DFT results

Ca2TaNbO7 (space group Cm); r²SCAN; formation energy -3.22 eV/atom
HfTiSe4 (space group Pmn2_1, no. 31); MACE-MPA-0 (machine-learned potential); formation energy -1.05 eV/atom
Ti3Zn2Sn (space group P4/mmm, no. 123); optB88-vdW; formation energy -0.17 eV/atom
Ga2S3 (space group Cm, no. 8); r²SCAN+D4; formation energy -0.87 eV/atom [observed: Ga2S3 (Cc): formation enthalpy = -122.8 kcal/mol (298 K)]
Ti4Zr (space group I4/m, no. 87); r²SCAN; formation energy 0.08 eV/atom
V3Fe5 (space group R32, no. 155); r²SCAN+rVV10 (remark: doubtful); formation energy -0.05 eV/atom
AuGa5Te8 (space group P-42m, no. 111); r²SCAN; formation energy -0.36 eV/atom
ScAuAg (space group I4mm, no. 107); PET-OMat-S (machine-learned potential); formation energy -0.60 eV/atom
AuSnSb2 (space group Cmmm, no. 65); mBEEF; formation energy -0.10 eV/atom
Cs2MgSiTe4 (space group I-42m); GGA-PBEsol; formation energy -0.72 eV/atom
B2 TiAl (space group Pm-3m, no. 221); BEEF-vdW; formation energy -0.28 eV/atom [observed: TiAl (P4/mmm): formation enthalpy = -72.7 kJ/mol]
TiRhP (space group F-43m, no. 216); LDA; formation energy -1.03 eV/atom
LaBi2O4I (space group P4/mmm, no. 123); r²SCAN; formation energy -2.12 eV/atom
Cu2InScSe3S (space group P1); LDA; formation energy -0.76 eV/atom
KRbLaYTe3S (space group Pm, no. 6); HSE; formation energy -1.75 eV/atom
TiMnRhGe (space group F-43m); r²SCAN; formation energy -0.54 eV/atom